Simulation summary

Mo4S3O5, two-dimensional crystal | PBE0@PBE (remark: doubtful) | electron affinity (EA): 3.63 eV
rock-salt LiH | GW (G0W0 from LDA) | theoretical bandgap energy: 4.63 eV
tetragonal ordered Sn0.2Si0.8C (No. 82) | PET-OMat-S (machine-learned potential) | formation energy from the elements: -0.03 eV per atom
α-Cr, at 6 GPa | r²SCAN | average volume per atom: 11.0 A^3/atom; vs measured: Cr (Im-3m) at ambient pressure: volume 11.99 Å³/atom (diffraction)
orthorhombic PbSnO3 (No. 38), +0.75% biaxial strain in the (010) plane | GGA-PBE | E_strain: 0.988 meV per atom | mean in-plane stress σ∥ (positive = tensile): 1.638 GPa
rhombohedral ordered In0.2Ga0.8P0.2Sb0.8 (No. 160), +3% biaxial strain in the (10-10) plane | vdW-DF-cx | theoretical bandgap energy: 0.00 eV
Rb2CuAsCl6 (P-3m1) | GGA-PBEsol | electron band mass: 0.57 m₀
orthorhombic ordered CuIn0.5Al1.5 (No. 42) | GGA-PBEsol | longest In bond length in the first coordination shell: 3.358 Å
monoclinic Pt3NiGeSi3 (No. 6) | r²SCAN | average volume per atom: 14.7 A^3/atom
alpha-BeCl2 (No. 72), +3% uniaxial strain along [001] | DFT-LDA | electron band mass: 0.37 m₀
rutile ZnF2 | GGA-PBE | lattice constant a: 4.795 Å | c lattice constant: 3.172 Å | calculated density: 4.707 g/cm^3 | mean NN distance: 2.064 Å; vs measured: a = 4.72, c = 3.14 Å (rutile), density 4.84 g/cm³ (tetragonal)
orthorhombic GeSi4C (No. 44), +1% uniaxial strain along [001] | DFT-LDA | lattice constant a: 3.554 Å | length of lattice vector b: 3.619 Å | c lattice constant: 15.63 Å | calculated density: 3.254 g/cm^3 | mean NN distance: 2.169 Å | distance from germanium to the closest atom in its first coordination shell: 2.114 Å